Calculated properties

[PBEsol] MnPtTe2 (space group Imm2), +1.2% biaxial strain in the (001) plane: mean atomic volume = 21.3 Å³/atom
[PBEsol] tetragonal dimolybdenum boride (space group I4/mcm, #140): mean atomic volume = 12.0 Å³/atom; vs experiment: volume 12.15 Å³/atom (diffraction)
[SCAN] ordered Sn₀.₈₇₅Si₀.₁₂₅ (space group P3m1, #156), +0.75% (0001) biaxial strain: mean atomic volume = 33.5 Å³/atom
[rigid-ion Morse (force field)] rutile-type zirconium dioxide: mean atomic volume = 12.8 Å³/atom; vs experiment: ZrO2 (P21/c): volume 11.73 Å³/atom (298 K, diffraction)
[MACE-MPA-0 (machine-learned potential)] MnCdS₂ (space group P3m1, #156): mean atomic volume = 24.4 Å³/atom
[PBEsol] Ni₄MgSrO₈ (space group I4̄m2, #119), ferromagnetic order: mean atomic volume = 12.1 Å³/atom
[r2SCAN+D3(BJ)] ordered Ti₀.₅Zr₀.₅S₂ (space group P3̄m1, #164): mean atomic volume = 20.9 Å³/atom
[WC] ScYN₂ (space group P4/mmm, #123): mean atomic volume = 12.9 Å³/atom
[PW91] Si₂CN₄ (space group Aea2, #41), -2.4% (001) biaxial strain: mean atomic volume = 12.9 Å³/atom
[PBEsol] NiZnSn2 (space group P-3m1), at 7.5 GPa: mean atomic volume = 17.4 Å³/atom
[PBE] Ba2TiSnO6 (space group P4/mmm), -3% biaxial strain in the (001) plane: mean atomic volume = 13.3 Å³/atom
[MACE-MPA-0 (machine-learned potential)] Co₂PdPtSi₄ (space group Pm, #6): mean atomic volume = 13.3 Å³/atom
[SevenNet-l3i5 (machine-learned potential)] cubic GaMn₃ (space group Fm3̄m, #225), +0.5% (001) biaxial strain (remark: not the ground state): mean atomic volume = 12.1 Å³/atom
[SevenNet-0 (machine-learned potential)] Ta₂HfC₃ (space group P3̄m1, #164), ε_[11̄00] = -0.5%, uniaxial: mean atomic volume = 11.6 Å³/atom
[LDA] Ta₃WN₄ (space group P3̄m1, #164): mean atomic volume = 10.3 Å³/atom
[Stillinger-Weber (force field)] CdZn3S3Se (space group Pm), +1% biaxial strain in the (001) plane: mean atomic volume = 22.1 Å³/atom
[GFN1-xTB (tight binding)] Al₃Ga₄As₇ (space group Cm, #8), Cm configuration, 52% heteroatomic pairs: mean atomic volume = 23.0 Å³/atom
[PBE] ordered Mg₀.₅Zn₀.₅O (space group P3m1, #156), -4.5% (0001) biaxial strain: mean atomic volume = 11.8 Å³/atom
[PET-MAD-S 1.6 (machine-learned potential)] Y6InBN8 (space group C2/m): mean atomic volume = 15.2 Å³/atom
[PBE] NiCo₅Fe₆ (space group Cmmm, #65), -1% (100) biaxial strain: mean atomic volume = 11.4 Å³/atom
[PBE+U] Ni₇Gd₂P₄ (space group Pmn2₁, #31): mean atomic volume = 13.5 Å³/atom
[PBEsol] hcp cobalt (space group P6₃/mmc, #194), -0.8% (0001) biaxial strain: mean atomic volume = 10.2 Å³/atom; vs experiment: unstrained Co (P63/mmc): volume 11.07 Å³/atom (diffraction)
[PBE] matlockite-type SrFBr (space group P4/nmm), -1% uniaxial strain along [110]: mean atomic volume = 22.7 Å³/atom
[PBE] Mn₂GdGe₂ (space group I4/mmm, #139): mean atomic volume = 17.1 Å³/atom
[PBEsol] GaIn₄P₃Sb₂ (space group R3m, #160), -0.75% (0001) biaxial strain: mean atomic volume = 27.6 Å³/atom
[PET-OMat-S (machine-learned potential)] ZrSiC2 (space group R3m), +4.5% biaxial strain in the (0001) plane: mean atomic volume = 14.4 Å³/atom
[bond-order (force field)] ZnCdTe2 (space group R3m), +1.5% biaxial strain in the (0001) plane: mean atomic volume = 31.2 Å³/atom
[PBEsol] SnAl₂CaO₆ (space group R32, #155), under 7.5 GPa: mean atomic volume = 9.6 Å³/atom
[PBE] HfFe₂BaO₆ (space group R3, #146): mean atomic volume = 12.7 Å³/atom
[SCAN] NaCl-type strontium oxide, under 20 GPa: mean atomic volume = 14.8 Å³/atom; vs experiment: SrO (Fm-3m) at ambient pressure: volume 17.18 Å³/atom (diffraction)
[MACE-MPA-0 (machine-learned potential)] InB₂N₂P (space group P3m1, #156): mean atomic volume = 10.9 Å³/atom
[PBE] NiDy₂As₂ (space group P6₃/mmc, #194): mean atomic volume = 20.7 Å³/atom